First-principles data

| compound | symmetry | system | theory | remark | calculated Eg [eV] | experiment |
|---|---|---|---|---|---|---|
| CoNiB2 | Pmn21, No. 31 | -1.5% uniaxial strain along [100] | LAK | - | 0.0 | - |
| β-SnS | Cmcm | - | HSE06@PBE | - | 0.7 | SnS (orthorhombic, Pnma): band gap = 1.08 eV (single crystal, 300 K, indirect, optical absorption) |
| marcasite-type RuP2 | - | - | DFT (PBE) | - | 0.5 | band gap = 0.8 eV (298 K, handbook value) |
| 4H-SiC | P63mc, No. 186 | +1% biaxial strain in the (10-10) plane, other dimensions held | PBE0@PBE | - | 3.7 | unstrained SiC (4H, P63mc): band gap = 3.2 eV (scanning tunnelling spectroscopy) |
| Sc4InN5 | C2/m | -2% uniaxial strain along [100] | DFT (PBEsol) | - | 0.6 | - |
| cubic AlP | - | - | HSE06@PBE | - | 2.3 | band gap = 2.41 eV (zincblende, 298 K, indirect) |
| W6RhPt | P4/mmm | -1% biaxial strain in the (001) plane | r2SCAN meta-GGA | - | 0.0 | - |
| AlBN2 | R3m, No. 160 | - | HSE06@PBE | - | 4.5 | - |
| antifluorite K2Se | Fm-3m | - | HSE06 hybrid DFT | - | 2.9 | - |
| L12 TaIr3 | Pm-3m, No. 221 | - | r²SCAN+SOC | - | 0.0 | - |
| K2ClI | P4/mmm, No. 123 | on the lattice of Tl2ClI | HSE06@PBE | - | 5.2 | - |
| GaInB2N4 | P2/m | - | PBE0@PBE | - | 3.5 | - |
| Al2GaAs3 | Imm2 | - | DFT-LDA | - | 1.3 | - |
| ReMoS4 | Pmma, No. 51 | at 2 GPa | HSE06 hybrid DFT | - | 0.0 | - |
| Hf2N2ClBr | Pmm2, No. 25 | - | optB88-vdW | - | 2.3 | - |
| SnGe2SiO8 | Imm2, No. 44 | +1.5% biaxial strain in the (100) plane | DFT (PBEsol) | - | 1.4 | - |
| rock-salt PbTe | Fm-3m, No. 225 | - | B3PW91 | - | 1.6 | band gap = 0.26 eV |
| WMn2Al | Fm-3m, No. 225 | - | WC | - | 0.0 | - |
| NiS | Fm-3m, No. 225 | +3% uniaxial strain along [111] | DFT (PBE) | - | 0.0 | unstrained NiS (hexagonal NiAs-type, low-temperature phase, P63/mmc): band gap = 0.15 eV (single crystal, optical reflectivity) |
| Sn2Pb3Si3 | R3m | -1% biaxial strain in the (0001) plane | DFT (PBE) | - | 0.0 | - |
| wurtzite GaN | - | -1% uniaxial strain along [1-100] | HSE06@PBE | - | 2.9 | unstrained GaN (wurtzite, P63mc): band gap = 3.44 eV (300 K) |
| K2PtSeS | Pmmm, No. 47 | -0.8% biaxial strain in the (001) plane | RPBE | - | 1.1 | - |
| AuInSeTe | P3m1, No. 156 | at 4 GPa | HSE06 hybrid DFT | - | 0.0 | - |
| L12 WCo3 | - | - | r2SCAN meta-GGA | - | 0.0 | - |
| WMoS4 | R3m, No. 160 | +1.5% uniaxial strain along [1-100] | GFN1-xTB (tight binding) | doubtful: it relaxed to a cell whose proportions differ from the given one's by over 8% | 0.8 | Mo0.5W0.5S2 (R3m): band gap = 2.2 eV (nanostructure, 1 layer, 295 K, scanning tunnelling spectroscopy) |
| TlNaF2 | R-3m, No. 166 | - | PBE0@PBE | - | 4.0 | - |
| TiWC | P3m1 | +1% biaxial strain in the (10-10) plane | DFT (PBEsol) | - | 0.0 | - |
| HgGeAsBi | R3m, No. 160 | on the lattice of HgGeSbBi | DFT-LDA | - | 0.0 | - |
| Sn2SSe | - | sheet | SCAN | - | 1.4 | - |
| Ba2LaCu2BiO7 | Pmm2, No. 25 | - | DFT (PBE) | - | 0.0 | - |
| PtNiO4 | C2/m | -3% biaxial strain in the (100) plane | PBE+D3(BJ) | - | 0.5 | - |
| Cd2TiSiO6 | Fm-3m, No. 225 | - | HSE06 hybrid DFT | - | 2.1 | - |